Task: estimate the PET-OMat-S (machine-learned potential) result for Sn₂CGe [P4̄m2, No. 115] (at 6 GPa).
Answer: volume per atom 21.0 Å^3/atom

Task: estimate the GGA-PBE result for V4AlS8 [F-43m].
Answer: volume per atom 17.6 Å^3/atom

Q: What does MACE-MPA-0 (machine-learned potential) give for SiGe [Pnma, No. 62] (+1% uniaxial strain along [010])?
A: The volume per atom is 22.0 Å^3/atom.

Task: estimate the GGA-PBEsol result for GeSiO₄ [P6₃, No. 173] (at 6 GPa).
Answer: volume per atom 14.6 Å^3/atom

Q: What does GGA-PBEsol give for Ni₂PdRuGe₄ [Pm, No. 6] (-2.25% biaxial strain in the (001) plane)?
A: The volume per atom is 13.9 Å^3/atom.

Q: What does LAK give for rock salt germanium(II) sulfide?
A: The volume per atom is 21.1 Å^3/atom.
When GeS (Pnma) is measured, the volume is 20.54 Å³/atom (diffraction).

Task: estimate the SevenNet-0 (machine-learned potential) result for Ge₄N₄OS [Cm, No. 8] (+2% uniaxial strain along [010]).
Answer: volume per atom 15.2 Å^3/atom

Task: estimate the GGA-PBE result for TiSiO4 [Cmmm] (+1% biaxial strain in the (010) plane).
Answer: volume per atom 9.5 Å^3/atom

Q: What does PBE+D3(BJ) give for WVS₂Se₂ [P6̄m2, No. 187]?
A: The volume per atom is 18.1 Å^3/atom.

Q: What does PBE+U give for CoKCs₂O₃ [P2₁/c, No. 14]?
A: The volume per atom is 23.0 Å^3/atom.

Task: estimate the DFT-LDA result for VBiSe₄ [Cmcm, No. 63].
Answer: volume per atom 27.7 Å^3/atom

Q: What does GGA-PBE give for titanium(IV) oxide (TiO₂) [P4₂/nmc, No. 137]?
A: The volume per atom is 10.2 Å^3/atom.
Experimentally, TiO2 (P42/mnm) has a volume of 10.40 Å³/atom (diffraction).